DFT results

crystal, space group, system, theory, remark, result, observed
T′-lanthanum cuprate, -, -2% biaxial strain parallel to (001), r2SCAN, -, out-of-plane strain ε⊥ for the (001) orientation 1.369 %, -
GaAl2PAs2, #119, -, PET-MAD-S 1.6 (machine-learned potential), -, heat of formation -0.59 eV atom⁻¹, -
SrAl4O7, C2/c, -2% uniaxial strain along [010], r2SCAN, -, atomic volume 13.0 Å³ per atom, unstrained SrAl4O7 (C2/c): volume 13.03 Å³/atom (diffraction)
PtAu, P4/mmm, 1 + 1 superlattice, r2SCAN, -, computed Eg 0.00 eV, "Au0.5Pt0.5 (alloy): band gap 0 eV (metallic, no gap)"
B2 AuMg, Pm-3m, +1.5% biaxial strain in the (001) plane, HSE06, "doubtful: the k-mesh, or the interpolation on it, may be too coarse", atomic volume 18.0 Å³ per atom, unstrained AuMg (Pm-3m): volume 17.31 Å³/atom (diffraction)
Ni2B (dinickel boride), #140, -, LDA, -, density of electronic states g(E) within roughly 0.2 eV on either side of the Fermi level 0.586 states/eV per atom, -
YAuGa, P63/mmc, -, HSEsol, -, minimum optical phonon frequency ω_min at the Γ point (imaginary modes negative) 36.39 1/cm, -
YAlO3 (yttrium orthoaluminate), #148, -, PET-OMat-S (machine-learned potential), -, atomic volume 11.5 Å³ per atom, YAlO3 (P63/mmc): volume 12.34 Å³/atom (diffraction)
Ba2CrNbS6, #225, -, HISS, not the ground state, highest zone-center phonon frequency of the computed cell 467.1 1/cm; largest local magnetic moment (spin contribution) 2.887 Bohr magnetons, -
CdGa2O4 (cadmium gallate), #111, -, PET-OMAD-S (machine-learned potential), -, compression modulus 95 GPa, -
BaSr4N2Te2, #12, -, r2SCAN, -, heat of formation -1.21 eV atom⁻¹, -
Ba2ZrTiN4, #99, +1.2% biaxial strain parallel to (001), DD-RSH-CAM, -, computed direct band gap 2.378 eV, -
V3ZrS5Te3, #156, keeping the Hf3ZrS5Te3 lattice, r2SCAN, -, net magnetic moment μ 0.29 μB/atom, -
InGaAlAs3, #25, -, PBEsol, -, compression modulus 65 GPa, -
Al5P2As3, #119, at a pressure of 1.5 GPa, DD-r2SCANH, -, computed direct band gap 2.483 eV, -
CaCo2Si2, #139, -, PET-OMat-S (machine-learned potential), -, atomic volume 15.0 Å³ per atom, -
HfZrPt2Ga4, #38, at a pressure of 8 GPa, r2SCAN+rVV10, -, density of electronic states g(E) within roughly 0.2 eV on either side of the Fermi level 0.317 states/eV per atom, -
A15 Mo3Sn, #223, -3% biaxial strain parallel to (001), CHGNet 0.3.0 (machine-learned potential), without LO-TO splitting, highest-frequency Γ mode without LO–TO splitting 198 1/cm, -
Sr2Ag6AlGa3, #187, -, MACE-MPA-0 (machine-learned potential), -, heat of formation -0.25 eV atom⁻¹, -
Al5P4Sb, I-4, -, r2SCAN, -, atomic volume 22.1 Å³ per atom, -
wurtzite zinc sulphide, -, +4.5% [1-100]/[0001] shear strain, vdW-DF3-opt2, -, elastic strain energy 3.348 meV atom⁻¹; stress in shear 1.209 GPa, -
NbRuAl, #187, -, r2SCAN, without LO-TO splitting, highest-frequency Γ mode without LO–TO splitting 364 1/cm, -
PtCu2Al, I-4m2, -, r2SCAN, -, C13 170.6 GPa; C33 225.1 GPa; C44 81.09 GPa; Poisson's ratio (Hill) 0.363; longitudinal sound velocity vl (polycrystalline) 4.805 km/s; aggregate shear-wave velocity VS 2.229 km/s, -
Sn3As2SeS5, #1, +1% biaxial strain parallel to (010), PBEsol, -, minimum optical phonon frequency ω_min at the Γ point (imaginary modes negative) 36.38 1/cm, -
Sn2Ge3Se6, #5, -, HSE06, -, heat of formation -0.24 eV atom⁻¹, -
CuNiGe4, #166, -, PBEsol, -, compression modulus 110 GPa, -
Nb2ZrTiN4, #156, keeping the Hf2ZrTiN4 lattice, r2SCAN, -, room-temperature resistivity 63.8 uOhm cm, -
ZnIn2S2Se2, #1, at a pressure of 8 GPa, HSE06, -, minimum optical phonon frequency ω_min at the Γ point (imaginary modes negative) 72.30 1/cm, -
MgS (magnesium sulphide), #136, "(110) in-plane biaxial strain of +2%, no out-of-plane cell relaxation", HSE06+BSE, -, index of refraction at 589 nm (excitons included) 2.246, "unstrained MgS (B1, Fm-3m): refractive index 2.271 (at 589 nm)"
Al4GeO8, C2/m, -, LDA, doubtful: it includes the strain energy of another functional's geometry, heat of formation -3.05 eV atom⁻¹, -
β1-Cu3Al, Fm-3m, +1% biaxial strain in the (111) plane, PET-OMat-S (machine-learned potential), -, atomic volume 12.6 Å³ per atom, -
TiSn3S3Se5, #156, -0.8% uniaxial deformation along [1-100], r2SCAN+D3(BJ), doubtful, computed direct band gap 0.537 eV, -